Pb substituting for Bi (site 1 of 3) in BiTe [P-3m1] (1 in 18) was studied in PBE+D3(BJ), where its a-axis lattice constant equals 4.397 Å, its lattice parameter c equals 24.10 Å, its mean dopant-site bond length (CN = 6) equals 3.200 Å and its atomic volume change ΔΩ/Ω0 equals 0.226 %.
Within DFT-PBEsol, Pt substituting for Ni (site 2 of 3) in Ni3CuAl4 [P4/mmm] (1 in 12) is found to have an a-axis lattice constant of 4.089 Å, a lattice parameter c of 5.822 Å, a mean dopant-site bond length (CN = 8) of 2.585 Å and an atomic volume change ΔΩ/Ω0 of 1.502 %.
rock-salt NaCl [Fm-3m] was studied in DFT-PBE, where its a-axis lattice constant equals 5.704 Å. In the lab, it shows a = 5.64 Å (cubic).
Within DFT-r2SCAN, TaWMoN3 [R3] is found to have an a-axis lattice constant of 5.017 Å and a lattice parameter c of 8.587 Å.
Al-site Zn (Zn_{Al}) (site 3 of 3) in BaSrAl8 [C2/m] (substitution level 1/24) was studied in DFT-PBE, where its a-axis lattice constant equals 6.353 Å, its length of lattice vector b equals 11.41 Å, its lattice parameter c equals 6.316 Å, its mean dopant-site bond length (CN = 5) equals 2.649 Å and its atomic volume change ΔΩ/Ω0 equals -0.462 %.
Within DFT-PBE, SiO2 [Pna2_1] is found to have an a-axis lattice constant of 5.137 Å, a length of lattice vector b of 7.096 Å, a lattice parameter c of 5.079 Å, a ρ of 2.156 g cm⁻³, an average nearest-neighbour interatomic distance of 1.636 Å and a min. internuclear distance of 1.636 Å. When SiO2 (low-tridymite) is measured, the density is 2.26 g/cm³ (298 K).
TiVCN [P4/mmm] was studied in DFT-r2SCAN, where its a-axis lattice constant equals 2.956 Å, its lattice parameter c equals 4.242 Å, its ρ equals 5.593 g cm⁻³, its average nearest-neighbour interatomic distance equals 2.090 Å and its min. internuclear distance equals 2.090 Å.
Within DFT-PBEsol, O-site N (N_{O}) in Ti2CO [R-3m] (substitution level 1/7) is found to have an a-axis lattice constant of 3.005 Å, a lattice parameter c of 14.97 Å, a mean dopant-site bond length (CN = 6) of 2.137 Å and an atomic volume change ΔΩ/Ω0 of -0.313 %.
N-site Se (Se_{N}) (next to 3 In and 1 Sc) in InGaSc2N4 [P3m1] (substitution level 1/16) was studied in DFT-r2SCAN, where its a-axis lattice constant equals 3.505 Å, its lattice parameter c equals 10.98 Å, its mean dopant-site bond length (CN = 4) equals 2.554 Å and its atomic volume change ΔΩ/Ω0 equals 4.920 %.
GaAl5P4Sb2 [Cm] was studied in DFT-r2SCAN, where its a-axis lattice constant equals 20.89 Å, its length of lattice vector b equals 4.019 Å, its lattice parameter c equals 6.629 Å and its β (conventional cell) equals 90.00 °.
Al substituting for Sn in 2H-SnS2 [P-3m1] (under -2.4% of biaxial strain in the (0001) plane, 11.1% Al) was studied in PBE+D3(BJ), where its a-axis lattice constant equals 3.579 Å, its lattice parameter c equals 5.673 Å, its mean dopant-site bond length (CN = 6) equals 2.435 Å and its atomic volume change ΔΩ/Ω0 equals -4.104 %.
N-site C (C_{N}) (site 1 of 3) in Hf3ZrN4 [Pmmm] (x_C = 25%) was studied in DFT-r2SCAN, where its a-axis lattice constant equals 3.229 Å, its length of lattice vector b equals 4.554 Å, its lattice parameter c equals 6.461 Å, its mean dopant-site bond length (CN = 6) equals 2.268 Å and its atomic volume change ΔΩ/Ω0 equals 2.128 %.
hexagonal La2O3 (+2% biaxial strain in the (0001) plane) was studied in DFT-PBE, where its a-axis lattice constant equals 4.016 Å and its lattice parameter c equals 6.033 Å. Experimentally, La2O3 (P-3m1 lanthanum oxide) has a = 3.937, c = 6.132 Å (powder XRD).
As-site S (S_{As}) in Ga4AsSb3 [R3m] (substitution level 1/4) was studied in DFT-PBE, where its a-axis lattice constant equals 4.337 Å, its lattice parameter c equals 42.10 Å, its mean dopant-site bond length (CN = 4) equals 2.591 Å and its atomic volume change ΔΩ/Ω0 equals 0.451 %.
Within PBE+D3(BJ), Se-site Bi (Bi_{Se}) (site 1 of 2) in Pt2SSe2Te [Pm] (x_Bi = 12.5%) is found to have an a-axis lattice constant of 4.862 Å, a length of lattice vector b of 3.829 Å, a lattice parameter c of 6.618 Å, a mean dopant-site bond length (CN = 3) of 2.732 Å and an atomic volume change ΔΩ/Ω0 of 1.877 %.
Mn2SiGe [P2_1] was studied in DFT-PBE, where its a-axis lattice constant equals 4.610 Å, its length of lattice vector b equals 4.608 Å, its lattice parameter c equals 4.614 Å, its ρ equals 7.137 g cm⁻³, its average nearest-neighbour interatomic distance equals 2.327 Å and its β (conventional cell) equals 90.77 °.
Within DFT-r2SCAN, Sn2Si3Ge5 [Cm] is found to have an a-axis lattice constant of 7.054 Å, a length of lattice vector b of 20.45 Å and a lattice parameter c of 4.075 Å.
Within PBE+D3(BJ), In4Ga2Se5S [Cm] is found to have an a-axis lattice constant of 20.35 Å, a length of lattice vector b of 3.908 Å, a lattice parameter c of 8.434 Å, a ρ of 5.265 g cm⁻³, an average nearest-neighbour interatomic distance of 2.529 Å and a β (conventional cell) of 105.3 °.
Al3PAsSb [P3m1] was studied in DFT-r2SCAN, where its a-axis lattice constant equals 4.080 Å and its lattice parameter c equals 10.04 Å.
Within DFT-PBEsol, S substituting for C in TiTaC2 [R-3m] (25% S) is found to have an a-axis lattice constant of 3.145 Å, a lattice parameter c of 16.36 Å, a mean dopant-site bond length (CN = 6) of 2.585 Å and an atomic volume change ΔΩ/Ω0 of 11.65 %.
wurtzite InAs [P6_3mc] was studied in DFT-PBE, where its a-axis lattice constant equals 4.366 Å, its lattice parameter c equals 7.173 Å, its ρ equals 5.321 g cm⁻³, its average nearest-neighbour interatomic distance equals 2.677 Å and its min. internuclear distance equals 2.677 Å. In experiments on it, a = 4.274 Å (wurtzite). In experiments on InAs (F-43m), the density is 5.66 g/cm³ (given as specific gravity).
Within DFT-PBEsol, In-site Mg (Mg_{In}) in InScGaAlO6 [R3] (substitution level 1/4) is found to have an a-axis lattice constant of 5.107 Å, a lattice parameter c of 13.93 Å, a mean dopant-site bond length (CN = 6) of 2.143 Å and an atomic volume change ΔΩ/Ω0 of -0.957 %.
Nb-site Sn (Sn_{Nb}) in Zr3NbC4 [R-3m] (substitution level 1/4) was studied in DFT-r2SCAN, where its a-axis lattice constant equals 3.304 Å, its lattice parameter c equals 32.30 Å, its mean dopant-site bond length (CN = 6) equals 2.341 Å and its atomic volume change ΔΩ/Ω0 equals 1.160 %.
Within DFT-PBE, Hf2TiMoSi4 [Pm] is found to have an a-axis lattice constant of 5.100 Å, a length of lattice vector b of 3.734 Å and a lattice parameter c of 6.672 Å.
S-site Cl (Cl_{S}) in defect chalcopyrite CdGa2S4 (substitution level 1/20) was studied in DFT-PBEsol, where its a-axis lattice constant equals 5.548 Å, its lattice parameter c equals 10.29 Å, its mean dopant-site bond length (CN = 3) equals 2.555 Å and its atomic volume change ΔΩ/Ω0 equals 1.990 %.
Within DFT-PBE, B2 CoAl [Pm-3m] is found to have an a-axis lattice constant of 2.851 Å. Experimentally, it has a = 2.86 Å.
Within DFT-PBEsol, Si-site Sb (Sb_{Si}) in Pt2GeSi [Pmc2_1] (ε_biaxial = +1%, strain plane (001) in the ordered-cell basis, Sb doping level 25%) is found to have an a-axis lattice constant of 3.688 Å, a length of lattice vector b of 6.091 Å, a lattice parameter c of 5.799 Å, a mean dopant-site bond length (CN = 8) of 2.811 Å and an atomic volume change ΔΩ/Ω0 of 3.390 %.
MoSTe [P6_3mc] was studied in r²SCAN+D3(BJ), where its a-axis lattice constant equals 3.346 Å, its lattice parameter c equals 13.09 Å, its ρ equals 6.685 g cm⁻³, its average nearest-neighbour interatomic distance equals 2.518 Å and its mean interlayer d-spacing equals 6.546 Å.
HfZrO4 [P-4m2] (-0.75% biaxial strain in the (001) plane) was studied in DFT (LDA), where its a-axis lattice constant equals 3.518 Å and its lattice parameter c equals 5.109 Å.
Within DFT (LDA), GeSi3 [P3m1] is found to have an a-axis lattice constant of 3.843 Å and a lattice parameter c of 6.351 Å.
CsK3Cl4 [C2/m] was studied in DFT-PBE, where its a-axis lattice constant equals 15.37 Å, its length of lattice vector b equals 4.621 Å and its lattice parameter c equals 8.058 Å.
Within DFT-r2SCAN, Ge7Si [R3m] is found to have an a-axis lattice constant of 3.990 Å and a lattice parameter c of 39.03 Å.